DFT results

Q: What does HSE06 give for Ca$_3$SnTe$_4$ in No. 123?
A: The calculated minimum direct band gap is 1.00 eV.

Task: estimate the HSE06 result for Ag$_2$S$_3$ in No. 43.
Answer: calculated minimum direct band gap 1.76 eV

Q: What does HSE06+D3 give for BaZn$_2$As$_2$ in No. 62?
A: The calculated minimum direct band gap is 0.71 eV, the calculated density is 6.29 g/cm^3 and the energy relative to the most stable decomposition products is -131 meV atom⁻¹.

Q: What does HSE06 give for Ga$_3$BN$_4$ in No. 8?
A: The calculated minimum direct band gap is 3.64 eV and the bandgap calculated with spin–orbit coupling (SOC) is 3.64 eV.

Task: estimate the HSEsol result for Mg$_2$In$_2$Se$_4$S in No. 164.
Answer: calculated minimum direct band gap 1.64 eV, calculated density 4.68 g/cm^3 and energy relative to the most stable decomposition products 36 meV atom⁻¹

Q: What does HSE06 give for La$_3$SbN$_2$ in No. 63?
A: The calculated minimum direct band gap is 1.48 eV.

Q: What does HSE06 give for wolframite-type indium vanadate?
A: The calculated minimum direct band gap is 3.04 eV.

Task: estimate the HSE06 result for K$_6$Ti$_2$O$_7$ in No. 14.
Answer: calculated minimum direct band gap 5.04 eV

Task: estimate the HSE06+D3 result for Bi3AsTe6 in R3m.
Answer: calculated minimum direct band gap 0.45 eV, calculated density 7.95 g/cm^3 and energy relative to the most stable decomposition products 19 meV atom⁻¹

Task: estimate the r2SCAN+U result for zinc iodate (Zn(IO$_3$)$_2$) in No. 4.
Answer: calculated minimum direct band gap 3.76 eV

Task: estimate the HSE06 result for AgZn$_2$InS$_4$ in No. 121.
Answer: calculated minimum direct band gap 2.18 eV and bandgap calculated with spin–orbit coupling (SOC) 2.17 eV
Experiment gives Ag0.5In0.5ZnS2 (alloy) an optical gap of 1.95 eV (solid solution of ZnS and AgInS2).

Q: What does HSE06+D3 give for RbH$_2$I$_3$O$_9$ in No. 1?
A: The calculated minimum direct band gap is 4.89 eV, the calculated density is 4.67 g/cm^3 and the energy relative to the most stable decomposition products is -11 meV atom⁻¹.

Task: estimate the HSE06 result for CuMg$_2$InS$_4$ in No. 31.
Answer: calculated minimum direct band gap 2.50 eV, calculated density 3.33 g/cm^3 and energy relative to the most stable decomposition products 16 meV atom⁻¹

Q: What does HSE06 give for NaLaSe$_4$ in No. 125?
A: The calculated minimum direct band gap is 2.18 eV.

Task: estimate the HSEsol result for Cu$_2$CdGeTe$_2$S$_2$ in No. 5.
Answer: calculated minimum direct band gap 1.14 eV, calculated density 5.63 g/cm^3 and energy relative to the most stable decomposition products 29 meV atom⁻¹

Task: estimate the HSE06 result for Gd2Zr2O7 in Fd-3m.
Answer: calculated minimum direct band gap 4.79 eV, calculated density 6.87 g/cm^3 and energy relative to the most stable decomposition products 15 meV atom⁻¹

Q: What does HSE06 give for Zn2SiTe4 in I-42m?
A: The calculated minimum direct band gap is 2.36 eV.

Q: What does PBE0 give for orthorhombic strontium zirconate in No. 62?
A: The calculated minimum direct band gap is 6.12 eV, the calculated density is 5.46 g/cm^3 and the energy relative to the most stable decomposition products is -36 meV atom⁻¹.
When SrZrO3 (Pnma) is measured, the density is 5.458 g/cm³ (perovskite, from unit-cell volume).

Task: estimate the HSE06 result for Suzuki-phase Na$_6$MgBr$_8$.
Answer: calculated minimum direct band gap 5.48 eV and bandgap calculated with spin–orbit coupling (SOC) 5.29 eV

Task: estimate the HSE06 result for Li$_2$EuGeSe$_4$ in No. 121.
Answer: calculated minimum direct band gap 1.86 eV

Task: estimate the HSE06 result for YPtBr in No. 164.
Answer: calculated minimum direct band gap 1.38 eV

Q: What does HSE06 give for strontium pyroantimonate (Sr$_2$Sb$_2$O$_7$) in No. 74?
A: The calculated minimum direct band gap is 3.67 eV.

Task: estimate the r2SCANh result for BaMg$_3$GeN$_4$ in No. 8.
Answer: calculated minimum direct band gap 2.75 eV, bandgap calculated with spin–orbit coupling (SOC) 2.74 eV, calculated density 4.61 g/cm^3 and energy relative to the most stable decomposition products 19 meV atom⁻¹

Task: estimate the r2SCAN result for Bi$_2$GeO$_5$ in No. 36.
Answer: calculated minimum direct band gap 3.13 eV
In the lab, Bi2GeO5 (orthorhombic, Cmc21) shows an optical gap of 3.35 eV (powder, nanostructure, from absorption edge near 370 nm, nanosheet microflowers, UV-vis diffuse reflectance).

Q: What does HSE06 give for Bi3InSe6 in R3m?
A: The calculated minimum direct band gap is 0.82 eV.

Q: What does HSE06 give for GaAlSb2 in P-4m2?
A: The calculated minimum direct band gap is 1.27 eV.

Q: What does HSE06+D3 give for As$_2$Te$_2$S in No. 166?
A: The calculated minimum direct band gap is 0.84 eV, the calculated density is 6.14 g/cm^3 and the energy relative to the most stable decomposition products is 18 meV atom⁻¹.

Q: What does HSE06 give for Ra$_5$Ta$_4$O$_{15}$ in No. 164?
A: The calculated minimum direct band gap is 4.65 eV and the bandgap calculated with spin–orbit coupling (SOC) is 4.45 eV.

Task: estimate the HSE06 result for MgCdO2 in Pna21.
Answer: calculated minimum direct band gap 2.89 eV, calculated density 5.06 g/cm^3 and energy relative to the most stable decomposition products 53 meV atom⁻¹

Task: estimate the HSE06 result for Ca$_5$Nb$_4$O$_{15}$ in No. 165.
Answer: calculated minimum direct band gap 4.76 eV, calculated density 4.54 g/cm^3 and energy relative to the most stable decomposition products 9 meV atom⁻¹

Task: estimate the r2SCAN+U result for Sr$_2$GaNbO$_6$ in No. 87.
Answer: calculated minimum direct band gap 3.90 eV
When it is measured, the band gap is 3.8 eV (powder, diffuse reflectance).

Task: estimate the HSE06 result for manganese orthosilicate (Mn$_2$SiO$_4$) in No. 148.
Answer: calculated minimum direct band gap 4.02 eV